Calculated properties

When Cs$_2$H$_2$TeSe (space group P1, triclinic) is calculated with SevenNet-0+D3(BJ) (machine-learned potential), the average volume per atom is 34 Å^3/atom.

When La$_2$AuCu (space group P4/mmm, tetragonal) is calculated with PET-OMat-S (machine-learned potential), the heat of formation is -0.5 eV per atom.

We ran PBEsol on BaMgAg$_2$V$_2$O$_8$ (space group P$\bar{3}$, trigonal) (+2.25% axial strain along [1$\bar{1}$00] at fixed cross-section) and found that its frequency of the lowest Γ-point optical mode (negative values denote imaginary frequencies) is 20.20 cm^-1.

Experiment gives Cd0.25Zn0.75S (alloy, P63mc) a band gap of 3.2 eV (film, optical absorption). We ran DD-r2SCANH on CdZn3S4 (space group R3m) (at 6 GPa) and found that its theoretical E$_g$ (direct) is 3.450 eV.

When Ti$_3$IrGa$_5$ (space group P$\bar{6}$2m, hexagonal) is calculated with MS-PBEl, the heat of formation is -0.5 eV per atom.

When CsLi2AsBr6 (space group R-3, No. 148) is calculated with optB88-vdW, the G$_H$ is 8.23 GPa, the Young's modulus E in the Hill approximation is 21.40 GPa, the C$_{11}$ is 35.25 GPa, the C$_{12}$ is 12.19 GPa and the C$_{13}$ is 9.86 GPa.

We ran DSH on RbCaH$_2$F (space group P4/mmm, tetragonal) (+1.6% axial strain along [100] at fixed cross-section) and found that its theoretical energy band gap is 6.2 eV.

We ran PBEsol+SOC on Nb$_5$Fe (space group P4/mmm, tetragonal) (biaxial ε$_∥$ = +1.6%, (001) plane) and found that its net spin moment is 0.1 μB/atom.

When WOF$_3$ (space group Cmcm, orthorhombic) (biaxial ε$_∥$ = +1.6%, (100) plane) is calculated with HSE06, the D(E) averaged from about 0.2 eV below to about 0.2 eV above E$_F$ is 0.438 states/eV per atom.

When CaGa3Al (space group I4mm) (at 4 GPa) is calculated with PBEsol, the D(E) averaged from about 0.2 eV below to about 0.2 eV above E$_F$ is 0.181 states/eV per atom.

When Rb$_2$InLaS$_4$ (space group P2/m, monoclinic) is calculated with optPBE-vdW, the heat of formation is -1.5 eV per atom.

We ran HSE06 on YLuNbAsO$_8$ (space group I$\bar{4}$m2, tetragonal) and found that its theoretical E$_g$ (direct) is 5.852 eV.

Measurements on unstrained BeS (F-43m) find a band gap of 5.5 eV. When BeS (space group P4$_2$/mnm, tetragonal) (+4.5% biaxial strain parallel to (001), zero out-of-plane strain) is calculated with LDA, the theoretical energy band gap is 3.4 eV.

When RbAlPH (space group P63mc) (-1.5% biaxial strain in the (0001) plane) is calculated with B3LYP+SOC, the frequency of the lowest Γ-point optical mode (negative values denote imaginary frequencies) is 58.53 cm^-1.

We ran PET-OMAD-S (machine-learned potential) on CaScSb (space group P4/nmm, tetragonal) (remark: without LO-TO splitting) and found that its highest Γ-point phonon frequency is 244 cm^-1.

We ran PET-OMAD-S (machine-learned potential) on LaCu4Ag2 (space group I4/mmm) and found that its frequency of the lowest Γ-point optical mode (negative values denote imaginary frequencies) is 42.45 cm^-1.

We ran PBEsol on Al$_3$B$_3$As$_4$Sb$_2$ (space group P3m1, trigonal) and found that its frequency of the lowest Γ-point optical mode (negative values denote imaginary frequencies) is 37.72 cm^-1.

When La$_2$PSe (space group R$\bar{3}$m, rhombohedral) is calculated with PBEsol, the theoretical energy band gap is 0.0 eV.

When KCdPO$_4$ (space group I$\bar{4}$, tetragonal) is calculated with HSE06, the theoretical energy band gap is 5.0 eV.

We ran optB86b-vdW on CdLaLuSiO6 (space group R3) and found that its theoretical energy band gap is 3.3 eV.

When Hf$_5$Ag (space group P4/mmm, tetragonal) is calculated with HSE06, the D(E) averaged from about 0.2 eV below to about 0.2 eV above E$_F$ is 0.728 states/eV per atom, the G$_H$ is 60.01 GPa, the Young's modulus E in the Hill approximation is 151.7 GPa, the C$_{11}$ is 195.9 GPa, the C$_{12}$ is 41.47 GPa and the C$_{13}$ is 82.67 GPa.

When RuIn$_3$ (space group P4$_2$/mnm, tetragonal) (uniaxial strain ∥ [110]: +2.4%) is calculated with PBEsol, the strain-induced change in total energy is 5.079 meV/atom and the longitudinal stress in uniaxial tension (+) or compression (−) is 3.033 GPa.

We ran r2SCAN on BaPtZnGe$_2$ (space group I$\bar{4}$m2, tetragonal) and found that its heat of formation is -0.6 eV per atom.

We ran r2SCAN+D3(BJ)-ATM on Ba$_4$Si$_2$Se$_3$S$_5$ (space group P1, triclinic) and found that its theoretical energy band gap is 3.0 eV.